Calculations on AgAl₃ (P4/mmm) with DFT-PBEsol yield an average volume per atom of 16 Å^3/atom.

With PBE+SOC, we obtain for WN (P6₃mc) an average volume per atom of 12 Å^3/atom. As measured, WN (P-6m2) has a volume of 10.23 Å³/atom (diffraction).

With PBE+D3(BJ), we obtain for ordered W₀.₅Mo₀.₅Se₂ (P6̄m2) (-0.75% isotropic strain within the (0001) plane) an average volume per atom of 20 Å^3/atom.

Calculations on HfNbCrN₃ (P3m1) (uniaxially strained by +1% along [0001]) with SevenNet-l3i5 (machine-learned potential) yield an average volume per atom of 11 Å^3/atom.

Calculations on orthorhombic SnF₂ with rev-vdW-DF2 yield an average volume per atom of 17 Å^3/atom. In experiments on it, the volume is 18.11 Å³/atom (diffraction).

With DFT-r2SCAN, we obtain for La₂ScTaO₇ (Cmmm) an average volume per atom of 14 Å^3/atom.

With GFN1-xTB (tight binding), we obtain for Si₂GeN₄ (P2₁/m) (uniaxially strained by -1% along [010]) an average volume per atom of 12 Å^3/atom.

Calculations on ordered ZnSn₀.₅Ge₀.₅O₃ (R3) (+1.5% isotropic strain within the (101̄0) plane) with SevenNet-0 (machine-learned potential) yield an average volume per atom of 11 Å^3/atom.

Calculations on AgSbSe₂ (P3m1) with MACE-MPA-0 (machine-learned potential) yield an average volume per atom of 31 Å^3/atom.

With PET-MAD-S 1.6 (machine-learned potential), we obtain for ordered In₀.₅Al₀.₅P₀.₅Sb₀.₅ (P3m1) an average volume per atom of 27 Å^3/atom.

With MACE-MPA-0 (machine-learned potential), we obtain for SrPbTi₂O₆ (Pmm2) an average volume per atom of 14 Å^3/atom.

With PBEsol+D3, we obtain for ordered In₀.₅Ga₀.₅P₀.₇₅Sb₀.₂₅ (Amm2) an average volume per atom of 25 Å^3/atom.

Calculations on NbSiC2 (R3m) with PET-OMat-S (machine-learned potential) yield an average volume per atom of 12 Å^3/atom.

Calculations on TiW2NbO8 (Cmm2) with DFT-PBE yield an average volume per atom of 11 Å^3/atom.

With DFT-PBEsol, we obtain for Hg2SSe (Cm) (+2.4% biaxial strain in the (010) plane) an average volume per atom of 28 Å^3/atom.

Calculations on double hexagonal close-packed Fe with DFT-PBEsol (remark: doubtful) yield an average volume per atom of 10 Å^3/atom. As measured, Fe (Im-3m) has a volume of 11.78 Å³/atom (298 K, diffraction).